Crystal	Symmetry	System	Functional	Remark	Result	measured
CaGaGeH	P3m1, no. 156	biaxially strained by +2% in the (0001) plane, cell otherwise fixed	DFT-LDA	-	total energy per atom referenced to zero strain 8.012 meV atom⁻¹; direction-averaged in-plane stress σip (positive for tension) 3.706 GPa	-
α-stannous oxide	-	+0.8% strain applied along the [001] axis	r2SCAN+D3(BJ)	doubtful: the gap is so narrow that the bands may be crossed or inverted	computed bandgap 0.11 eV	unstrained SnO (P4/nmm): band gap 0.7 eV (indirect, approximate)
LiMgCl2	P4/mmm, no. 123	at p = 10 GPa	r2SCAN+D3(BJ)	-	second-order elastic constant C44 -6.45 GPa	-
LaYCr2O6	R3, no. 146	-	MACE-MPA-0 (machine-learned potential)	-	second-order elastic constant C44 78.81 GPa; Poisson's ratio (Voigt–Reuss–Hill average) 0.297; aggregate compressional wave velocity VP 6.710 km s⁻¹; transverse sound velocity vt of the polycrystalline aggregate 3.604 km s⁻¹; elastic Debye temperature θD 523.8 K	-
Rb2Pb2H5Br	P4/mmm	-	DFT (PBE)	-	lattice parameter a 4.679 angstrom; c-axis lattice parameter 11.16 angstrom; calculated density 4.556 g/cm3; mean nearest-neighbour (NN) spacing 2.535 angstrom	-
BeZn2O3	Imm2, no. 44	-	DFT (PBE)	-	computed Eg^dir 1.696 eV	-
Sr2NbTiO6	P4/mmm	-	DFT (PBEsol)	without LO-TO splitting	top zone-centre optical mode 676 1/cm	-
Pb2ZrTiO6	Amm2	-	PBE0	-	computed Eg^dir 4.040 eV	-
Ge2Si5C5	P3m1	at 1 GPa	PET-OMat-S (machine-learned potential)	-	average volume per atom 12.6 Å^3/atom	-
monoclinic silver(I) telluride	-	-	DFT (PBE)	-	lattice parameter a 8.016 angstrom; lattice parameter b 4.530 angstrom; c-axis lattice parameter 9.125 angstrom; calculated density 8.105 g/cm3; mean nearest-neighbour (NN) spacing 2.880 angstrom; β (conventional cell) 121.9 °	a = 8.162, b = 4.467, c = 8.973 Å (monoclinic beta phase, P21/c setting, on the paper's own axes), density 8.4 g/cm³ (hessite)
CuAu-ordered copper indium selenide	-	-1% biaxial strain parallel to (001)	DFT (PBEsol)	-	average volume per atom 24.0 Å^3/atom	unstrained CuInSe2 (I-42d): volume 24.30 Å³/atom (293 K, diffraction)
SrVCr2O7	Pmmn, no. 59	-	PBE+U	-	ΔEf -2.33 eV atom⁻¹	-
TaVSe5	I4mm	at 1.5 GPa	DFT (PBEsol)	-	lattice parameter a 6.571 angstrom; c-axis lattice parameter 11.37 angstrom; calculated density 4.241 g/cm3; mean nearest-neighbour (NN) spacing 2.312 angstrom; min. Se–1NN distance 2.253 angstrom; maximum first-shell Se–neighbour separation r_max 2.439 angstrom	-
ordered Ga0.5Al0.5As	P1, no. 1	P1 atomic arrangement	SevenNet-l3i5+D3(BJ) (machine-learned potential)	-	average volume per atom 22.9 Å^3/atom	-
SrGa2 (strontium digallide)	P6/mmm, no. 191	-	PET-OMat-S (machine-learned potential)	-	ΔEf -0.50 eV atom⁻¹	-
rhombohedral elemental antimony	-	+2.25% biaxial strain parallel to (0001)	WC	doubtful	near-Fermi-level density of states (DOS, window half-width ≈ 0.2 eV) 0.082 states/eV per atom	-